{"formula": "cubic Hf2SiN4", "sg": "Fd-3m, #227", "case": "(111) plane strained biaxially by +3%, remaining dimensions unchanged", "xc": "PBEsol", "calculated band gap [eV]": 0.00}
{"formula": "HgP2", "sg": "P21/c", "case": "on the lattice of ZnP2", "xc": "HSE06", "calculated band gap [eV]": 1.24}
{"formula": "trigonal Hf3ZrNb2N6", "sg": "P3m1, #156", "case": "(0001)-plane biaxial strain: -1.2%", "xc": "PBE", "calculated band gap [eV]": 0.00}
{"formula": "CuPt-ordered In2PAs", "sg": "R3m, #160", "xc": "optB88-vdW", "calculated band gap [eV]": 0.00}
{"formula": "corundum-type Ti2O3", "sg": "R-3c", "case": "+1.5% uniaxial strain along [0001]", "xc": "PBEsol", "calculated band gap [eV]": 0.00, "lab value": "unstrained Ti2O3 (corundum, R-3c): band gap 0.1 eV (approximate, low-temperature insulating phase)"}
{"formula": "Sn", "sg": "Fd-3m", "case": "at 8 GPa", "xc": "PBEsol", "remark": "doubtful: the gap is so narrow that the bands may be crossed or inverted", "calculated band gap [eV]": 0.12, "lab value": "Sn (α (gray tin), Fd-3m) at ambient pressure: band gap 0.0 eV (zero-gap)"}
{"formula": "InGaSe2", "case": "2D sheet, biaxial strain ε∥ = +1.5%", "xc": "HSE06", "calculated band gap [eV]": 1.91}
{"formula": "trigonal silicon carbide", "sg": "P3m1, #156", "case": "(10-10)-plane biaxial strain: +3%", "xc": "HSE06", "calculated band gap [eV]": 2.30, "lab value": "unstrained SiC (4H, P63mc): band gap 3.23 eV (approximate)"}
{"formula": "trigonal W4S7Te", "sg": "P3m1, #156", "case": "uniaxial strain ∥ [11-20]: -3%", "xc": "LDA", "calculated band gap [eV]": 0.37}
{"formula": "monoclinic ScAl3O6", "sg": "Cm, #8", "case": "at the lattice parameters of ScGa3O6", "xc": "mBJ", "calculated band gap [eV]": 5.29}
{"formula": "In3Al2GaSe6", "case": "2D sheet, at the lattice parameters of In3Al2GaS6", "xc": "PBEsol", "calculated band gap [eV]": 1.34}
{"formula": "1T-hafnium diselenide", "sg": "P-3m1, #164", "case": "(0001)-plane biaxial strain: +3%", "xc": "r2SCAN+rVV10", "calculated band gap [eV]": 0.90, "lab value": "unstrained HfSe2 (P-3m1): band gap 1.1 eV"}
{"formula": "Li2TaNbO6", "sg": "R3", "case": "+1% uniaxial strain along [0001]", "xc": "HSE06@PBE", "calculated band gap [eV]": 5.43}
{"formula": "L12 Cu3Ag", "sg": "Pm-3m", "case": "-1% biaxial strain in the (001) plane", "xc": "LDA", "calculated band gap [eV]": 0.00}
{"formula": "cubic cerium hexaboride", "sg": "Pm-3m, #221", "case": "uniaxial strain ∥ [111]: +1%", "xc": "PBEsol+D3(BJ)", "calculated band gap [eV]": 0.00}
{"formula": "rhombohedral RuCoSi4", "sg": "R-3m, #166", "case": "8 GPa", "xc": "revTPSS", "calculated band gap [eV]": 0.00}
{"formula": "monoclinic Sn4S5Se3", "sg": "Cm, #8", "case": "(001)-plane biaxial strain: -1%", "xc": "PBE0@PBE", "calculated band gap [eV]": 1.88, "lab value": "unstrained SnS1.25Se0.75 (alloy, P-3m1): optical gap 1.71 eV (300 K, piezoreflectance)"}
{"formula": "rhombohedral In2Ga2Sb3P", "sg": "R3m, #160", "xc": "PBE0", "calculated band gap [eV]": 0.50}
{"formula": "tetragonal PbSn4S5", "sg": "I4/mmm, #139", "case": "at the lattice parameters of PbSn4Se5", "xc": "r2SCAN+rVV10", "remark": "doubtful: a control may not isolate what it is meant to, or may not be quite as described", "calculated band gap [eV]": 0.24}
{"formula": "WMoO6", "sg": "P4/n", "case": "+1.5% biaxial strain in the (001) plane, other dimensions held", "xc": "HSE06@PBE", "calculated band gap [eV]": 1.78}
{"formula": "CoNiCu2", "sg": "P3m1", "case": "-3% biaxial strain in the (0001) plane", "xc": "rSCAN", "calculated band gap [eV]": 0.00}
{"formula": "InAlS3", "sg": "C2/m", "xc": "mBJ", "calculated band gap [eV]": 2.15}
{"formula": "tetragonal YCo4Al8", "sg": "I4/mmm, #139", "xc": "PBEsol", "calculated band gap [eV]": 0.00}
{"formula": "orthorhombic TiVSi4", "sg": "Amm2, #38", "case": "(010)-plane biaxial strain: +2.4%", "xc": "PBEsol", "calculated band gap [eV]": 0.00}
{"formula": "trigonal In2GaAsSb2", "sg": "P3m1, #156", "case": "4.5 GPa", "xc": "HSE06", "calculated band gap [eV]": 0.24}
{"formula": "cubic rubidium hexaiodoplatinate", "sg": "Fm-3m, #225", "xc": "rSCAN", "calculated band gap [eV]": 0.68, "lab value": "optical gap 1.33 eV (powder)"}
{"formula": "wurtzite cadmium sulphide", "sg": "P6_3mc, #186", "xc": "HSE06@PBE", "calculated band gap [eV]": 1.99, "lab value": "band gap 2.4 eV (greenockite)"}
{"formula": "tetragonal Ba4Zr3SnO12", "sg": "P4/mmm, #123", "case": "(001)-plane biaxial strain: +2%", "xc": "vdW-DF-cx", "calculated band gap [eV]": 2.52}
{"formula": "monoclinic SnSiO4", "sg": "C2, #5", "xc": "r²SCAN", "calculated band gap [eV]": 3.47}
{"formula": "NbWSe3S", "case": "2D sheet", "xc": "PBE", "calculated band gap [eV]": 0.00}
{"formula": "lonsdaleite germanium", "xc": "rSCAN", "remark": "doubtful: so small a gap may close between the k-points", "calculated band gap [eV]": 0.09}
{"formula": "Ge2ZrTiO6", "sg": "R3m", "case": "+2.4% uniaxial strain along [0001], other dimensions held", "xc": "optB88-vdW", "calculated band gap [eV]": 2.49}